Simulation summary

Task: estimate the SCAN result for the (100) surface of Ga2AlP3 (Imm2) (3.9 Å film).
Answer: electron affinity χ 3.75 eV

Task: estimate the DFT (LDA) result for a (110) slab of hawleyite (CdS) (8.4 Å thick).
Answer: electron affinity χ 4.76 eV
In experiments on CdS (P63mc), the electron affinity is 4.8 eV (single crystal, photoemission).

Q: What does DFT (PBEsol) give for a (100) slab of t-ZrO₂ (9.0 Å thick)?
A: The electron affinity χ is 2.12 eV.
In experiments on ZrO2 (phase not stated), the electron affinity is 2.07 eV.

Q: What does DFT (LDA) give for a (11-20) slab of SnGe (R-3m) (H-capped slab of thickness 4.3 Å)?
A: The electron affinity χ is 3.63 eV.

Q: What does DFT (r2SCAN) give for a sheet of PtTe2?
A: The electron affinity χ is 4.07 eV.

Task: estimate the DFT (r2SCAN) result for a (001) slab of Ba₅P₄ (Pnma) (8.4 Å thick).
Answer: electron affinity χ 1.08 eV

Q: What does DFT (r2SCAN) give for the (110) surface of Li2VO2F (C2/m) (7.9 Å film)?
A: The electron affinity χ is 2.56 eV.

Task: estimate the HSEsol result for a (11-20) slab of Pb₅S₃SeTe (R3m) (6.4 Å thick).
Answer: electron affinity χ 3.85 eV

Task: estimate the DFT (PBEsol) result for a (111) slab of diamond cubic Si (Fd-3m) (H-capped slab of thickness 12.6 Å).
Answer: electron affinity χ 3.86 eV

Q: What does rVV10 give for a two-dimensional (2D) nanosheet of SnO (Pmn2₁) (1-layer slab)?
A: The electron affinity χ is 3.06 eV.
Measurements on SnO (P4/nmm) find an electron affinity of 3.8 eV (printed film about 4 nm thick, UPS).

Q: What does r2SCAN+D3(BJ) give for a sheet of beta-GaSe (P63/mmc) (1 layer)?
A: The electron affinity χ is 3.61 eV.
In the lab, GaSe (phase not stated) shows an electron affinity of 3.35 eV.

Q: What does DFT (PBEsol) give for a (0001) slab of lonsdaleite-type Sn (H-capped slab of thickness 3.8 Å)?
A: The electron affinity χ is 4.21 eV.

Q: What does RPBE give for substitutional Si on the B site in a sheet of BSb (1 in every 16 substituted) (remark: doubtful)?
A: The electron affinity χ is 4.34 eV.

Task: estimate the DFT (PBEsol) result for a (100) slab of InScYN₃ (C2/m) (9.8 Å thick).
Answer: electron affinity χ 2.46 eV

Q: What does WC give for a (010) slab of Ta₂O₅ (Cmmm) (6.5 Å thick)?
A: The electron affinity χ is 3.99 eV.
Measurements on Ta2O5 (phase not stated) find an electron affinity of 3.2 eV.

Q: What does PBE+rVV10L give for a sheet of InGaSe2 (remark: doubtful)?
A: The electron affinity χ is 4.15 eV.